Calculated properties

crystal; symmetry; system; experimental value; method; remark; result
Ti6CoAg; I4/mmm; -; -; DFT-HSE06; doubtful: it includes the strain energy of another functional's geometry; energy of formation 0.10 eV/atom
CrOPSi; Pmc2₁; -; -; DFT-PBEsol; not the ground state; energy of formation -0.69 eV/atom
C6H11NO5; P1; -; volume 8.15 Å³/atom (150 K, diffraction); DFT (LDA); -; volume 7.5 Å³/atom
R-phase BFO; -; +1.8% shear strain between [0001] and [11-20]; -; DFT-PBEsol; -; mean electron mass 3.95 m_e
SrHOF; P63mc; +1.5% shear strain between [1-100] and [11-20]; -; WC; -; theoretical smallest direct gap 4.757 eV
ScVTa2O8; P2; +3% biaxial strain in the (001) plane; -; DFT-PBEsol; -; net moment 0.17 μB/atom
WO₂ (tungsten(IV) oxide); I4₁/amd; -; WO2 (P21/c): volume 11.09 Å³/atom (diffraction); WC; -; volume 10.7 Å³/atom
Ge₃PbTe₄; R3̄m; -; -; DFT (LDA); doubtful: it includes the strain energy of another functional's geometry; energy of formation -0.15 eV/atom
Zn2Hg2STe3; R3m; -; -; Stillinger-Weber (force field); without LO-TO splitting; top optical phonon 392 cm-1
AuCuSn; I4/mmm; +3% biaxial strain in the (001) plane; -; HSE12s; -; theoretical band gap 0.00 eV
InTi4NiSe8; F-43m; -; -; PET-OMat-S (machine-learned potential); -; lowest optical phonon at the zone centre (negative if imaginary) 71.71 cm⁻¹
Au₅NaZn; I4̄m2; on the lattice of SrAu5Zn; -; TASK; doubtful: the k-mesh, or the interpolation on it, may be too coarse; density of states within about 0.2 eV of the Fermi level 0.235 states/eV per atom
O₂RbYb; R3̄m; -; -; DFT-r2SCAN; -; mean electron mass 0.56 m_e
Rb4Te3Se; Pm; -3% biaxial strain in the (001) plane; -; DFT-r2SCAN; -; volume 37.4 Å³/atom
Al₃MnRu₂; P4/mmm; -; -; DFT-r2SCAN; doubtful; lowest optical phonon at the zone centre (negative if imaginary) 119.6 cm⁻¹
As₂Ba₆K₃O₃Sb; C2/m; -; -; DFT-PBEsol; -; hole mass (harmonic mean over directions) 0.186 m_e
As₃Ba₂Cu₃Sr; R32; +1% uniaxial strain along [11-20]; -; DFT-r2SCAN; -; mean transverse strain -0.215 %
Cu₃Sn; P6₃/mmc; -1.2% biaxial strain in the (11-20) plane; -; DFT-PBEsol; -; "reflectance at 589 nm 63.55 %; refractive index at 589 nm 2.814; extinction coefficient at 589 nm 4.041; refractive index at 193 nm 1.180; extinction coefficient at 193 nm 2.165"
AlFe₄Si₂V; R3m; -1.6% uniaxial strain along [0001]; -; DFT-r2SCAN; -; volume 10.6 Å³/atom
BaCu₂S₄Ti; I222; at 3 GPa; -; N12; -; mean electron mass 0.64 m_e
AuBiSr; P6̄m2; -; -; DFT-r2SCAN; -; bulk modulus 47 GPa
Rb₂Te₅; C2/m; -; -; HSE12s; -; theoretical smallest direct gap 1.299 eV
tetragonal Heusler MnRh₂Sb; -; -; -; DFT-HSE06; without LO-TO splitting; top optical phonon 221 cm-1
BeHgMg₂Te₄; P3m1; -; -; DFT-HSE06; -; "theoretical smallest direct gap 1.625 eV; median energy of the optical transitions 5.557 eV"